Calculated properties

[hybrid DFT (HSE06)] Ni3Cu in R-3m: calculated band gap = 0.00 eV
[HSEsol] orthorhombic Nb-W-Mo compound Nb₃WMo₂ in Cmmm, no. 65, (100) facet, 4.5 Å film: calculated band gap = 0.00 eV
[hybrid DFT (HSE06)] monoclinic ordered In₀.₅Ga₀.₅P₀.₅Sb₀.₅ in Cm, no. 8: calculated band gap = 0.37 eV
[HSE06+D3(BJ)] monoclinic aluminum tin telluride AlSnTe in C2/m, no. 12: calculated band gap = 0.42 eV
[DFT (r2SCAN)] monoclinic rubidium gold oxide Rb₄Au₂O in C2/m, no. 12, (010) facet, 6.5 Å film: calculated band gap = 1.40 eV
[DFT (r2SCAN)] tetragonal CeRh₂B₂C in I4/mmm, no. 139: calculated band gap = 0.00 eV [measured: band gap 0 eV (a metal, no gap)]
[hybrid DFT (HSE06)] HfPd5In4 in P4/mmm, (101) surface, 9.7 Å film: calculated band gap = 0.00 eV
[r²SCAN+D3(BJ)-ATM] cubic francium rubidium lutetium fluoride Fr₂RbLuF₆ in Fm3̄m, no. 225, (110) facet, 13.6 Å film: calculated band gap = 5.19 eV
[HISS] tetragonal rhodium molybdenum oxide Rh₂MoO₆ in P4₂/mnm, no. 136, (001) facet, 9.0 Å film (remark: doubtful): calculated band gap = 1.16 eV
[r²SCAN+D3(BJ)-ATM] hexagonal V₄AuC₂S in P6̄m2, no. 187, (112̄0) facet, 7.5 Å film: calculated band gap = 0.00 eV
[v2-sregTM] monoclinic Pd-Cu-In compound Pd₄CuIn in C2/m, no. 12: calculated band gap = 0.00 eV
[hybrid DFT (HSE06)] tetragonal Sc-Pd-Sn compound Sc₂Pd₂Sn in P4/mbm, no. 127: calculated band gap = 0.00 eV
[GW (G₀W₀@r²SCAN)] tetragonal ordered Si₀.₅Sn₀.₅ in P4₃22, no. 95: calculated band gap = 0.47 eV
[r²SCAN+SOC] monoclinic Sr-Pd-Bi compound Sr₂Pd₂Bi₃ in C2/m, no. 12, (100) facet, 10.6 Å film: calculated band gap = 0.00 eV
[hybrid DFT (HSE06)] lanthanum zirconium palladium antimonide LaZrPd₂Sb₂, slab cut parallel to the (112̄0) plane, about 9 Å thick (on the ordered crystal's own axes), with Lu for the outermost La: calculated band gap = 0.00 eV
[hybrid DFT (HSE06)] trigonal calcium silver sulfide CaAg₂S₂ in P3̄m1, no. 164: calculated band gap = 1.84 eV